Crystal  Space group  System  experiment  Functional  Remark  Result
Sc₂In₃GaN₆  P3m1, #156  neutral Ga(Sc) (site 1 of 2), 36-atom supercell  -  LDA  -  calculated largest Eg near the Fermi energy 1.265 eV; calculated HOMO-LUMO energy gap ΔEHL 1.265 eV
Hf₂GeSiO₈  Cmm2, #35  -  -  HSE  -  calculated largest Eg near the Fermi energy 4.662 eV; calculated HOMO-LUMO energy gap ΔEHL 4.662 eV
Sc₂C₃N₆  R3̄c, #167  Pb(Sc), substituted fraction x = 1/8  -  TASK  -  calculated largest Eg near the Fermi energy 2.905 eV; calculated HOMO-LUMO energy gap ΔEHL 0.235 eV
Cs2As3  Fmmm  Si substituting for As (site 2 of 2), 1 in 18  -  HSE  -  calculated largest Eg near the Fermi energy 0.458 eV; calculated HOMO-LUMO energy gap ΔEHL 0.458 eV; total spin magnetic moment of the cell 1 μ_B; largest local magnetic moment (spin contribution) 0.191 μ_B
Sb2SeTe2  P21/m  neutral Sb vacancy (next to 1 Se and 5 Te), 40-atom cell  undoped Sb2SeTe2 (alloy, R-3m): band gap 0.38 eV (4.2 K, infrared transmission)  optB86b-vdW  -  calculated largest Eg near the Fermi energy 0.442 eV; calculated HOMO-LUMO energy gap ΔEHL 0.000 eV
1T-tin disulfide  -  -  band gap 2.17 eV  HSE06+D3(BJ)  -  calculated largest Eg near the Fermi energy 2.332 eV; calculated HOMO-LUMO energy gap ΔEHL 2.332 eV
Li₃CuCl₄  R3m, #160  neutral V(Cl) (site 3 of 4), 32-atom supercell  -  HSE  doubtful  calculated largest Eg near the Fermi energy 1.522 eV
antiperovskite K₃OI  -  Cl(I), substituted fraction x = 1/7  -  r²SCAN  -  calculated largest Eg near the Fermi energy 1.629 eV; calculated HOMO-LUMO energy gap ΔEHL 1.629 eV
barium titanate  C222₁, #20  -  BaTiO3 (perovskite, P4mm): band gap 3.3 eV (approximate)  HSE  -  calculated largest Eg near the Fermi energy 3.608 eV; calculated HOMO-LUMO energy gap ΔEHL 3.608 eV
6H-Ba₄Ta₂O₉  P6₃/m, #176  Na(Ba) (site 2 of 3), substituted fraction x = 1/8  -  GGA-PBEsol  -  calculated largest Eg near the Fermi energy 4.206 eV; calculated HOMO-LUMO energy gap ΔEHL 0.000 eV
Cu₂CoCrO₄  C2/m, #12  N(O) (next to 3 Co and 1 Cu), substituted fraction x = 1/16  -  HSE  doubtful  calculated largest Eg near the Fermi energy 1.817 eV; total spin magnetic moment of the cell 1 μ_B
MgCdSn₄O₆  Cm, #8  -  -  MS-PBEl  -  calculated largest Eg near the Fermi energy 1.416 eV; calculated HOMO-LUMO energy gap ΔEHL 1.416 eV
Mn₂SCl₂  C2/m, #12  Cr(Mn), substituted fraction x = 1/12  -  rVV10  -  calculated largest Eg near the Fermi energy 0.760 eV; calculated HOMO-LUMO energy gap ΔEHL 0.453 eV
In7Te10  R32  S substituting for Te (site 2 of 5), 1 in 20  -  HSE  -  calculated largest Eg near the Fermi energy 1.679 eV; calculated HOMO-LUMO energy gap ΔEHL 1.679 eV
PbCdSTe  Pmm2, #25  neutral V(Cd), 32-atom supercell  -  HSE  doubtful: a reported test of magnetic order or of stability may not show what is said of it  calculated largest Eg near the Fermi energy 0.894 eV; calculated HOMO-LUMO energy gap ΔEHL 0.894 eV
Cs₂CaCl₂I₂  I4/mmm, #139  Se(I), substituted fraction x = 1/10  -  r2SCAN+D3(BJ)  -  calculated largest Eg near the Fermi energy 4.096 eV; calculated HOMO-LUMO energy gap ΔEHL 0.000 eV